Task: estimate the DFT (PBEsol) result for CuAu-ordered Ga₂AsP (space group P4̄m2, tetragonal).
Answer: mass density 4.776 g/cm^3, mean nearest-neighbour distance 2.387 angstrom, mean separation ⟨d⟩ between arsenic and its 4 closest neighbors 2.431 angstrom and mean separation ⟨d⟩ between phosphorus and its 4 closest neighbors 2.373 angstrom

Task: estimate the DFT-LDA result for Hf substituting for Ti (14-fold site) in Ti5Ga4 (space group P63/mcm) (5% Hf).
Answer: N(E) within ~0.4 eV of E_F 1.047 states/eV per atom

Task: estimate the DFT (PBEsol) result for In₅P₃Sb₂ (space group I4̄m2, tetragonal).
Answer: formation energy -0.11 eV atom⁻¹

Task: estimate the SevenNet-0 (machine-learned potential) result for Ta₃NbN₄ (space group C2, monoclinic).
Answer: formation energy -0.99 eV atom⁻¹

Q: What does SevenNet-0 (machine-learned potential) give for orthorhombic perovskite BaPbO₃?
A: The bulk elastic modulus is 93 GPa.

Q: What does SevenNet-0+D3(BJ) (machine-learned potential) give for a two-dimensional (2D) nanosheet of MgSn₃O₄ (space group I4mm, tetragonal) (N = 2 layers)?
A: The cleavage energy is 0.40 J m⁻².

Q: What does DFT (PBE) give for WC-type VN?
A: The mean Fermi speed is 2.400 10⁵ m/s.

Task: estimate the PET-MAD-S 1.6 (machine-learned potential) result for the (100) surface of SnSi2CGe2 (space group Imm2) (5.6 Å film).
Answer: surface energy 1.23 J m⁻²

Q: What does r2SCAN meta-GGA give for the (001) surface of FeTaO4 (space group P21/c) (10.2 Å film) (remark: not the ground state)?
A: The E_vac − E_CBM is 5.41 eV.

When CuInSe2 (I-42d) is measured, the ionisation energy is 5.65 eV (single crystal, (011) face, photoelectron spectroscopy).
Task: estimate the DFT (PBE) result for the (110) face of chalcopyrite CuInSe₂ (space group I4̄2d, tetragonal) (film thickness 8.2 Å).
Answer: valence band maximum below the vacuum level 5.01 eV

Task: estimate the GFN1-xTB (tight binding) result for Ge7C (space group P-43m).
Answer: N(E) within ~0.4 eV of E_F 0.134 states/eV per atom, arithmetic mean of the Voigt and Reuss shear moduli 36.51 GPa, Young's modulus (Voigt–Reuss–Hill average) 95.65 GPa, frequency of the highest optical mode at Γ in the computed cell 311.0 cm⁻¹, mixing energy relative to C and Ge in the Fd3̄m structure 428.7 meV/atom and Poisson's ratio from the Hill-averaged bulk and shear moduli 0.310

Task: estimate the PET-MAD-S 1.6 (machine-learned potential) result for NbSi₃C₄ (space group R3m, rhombohedral) (remark: without LO-TO splitting).
Answer: maximum zone-center phonon frequency (no LO-TO splitting) 854 cm⁻¹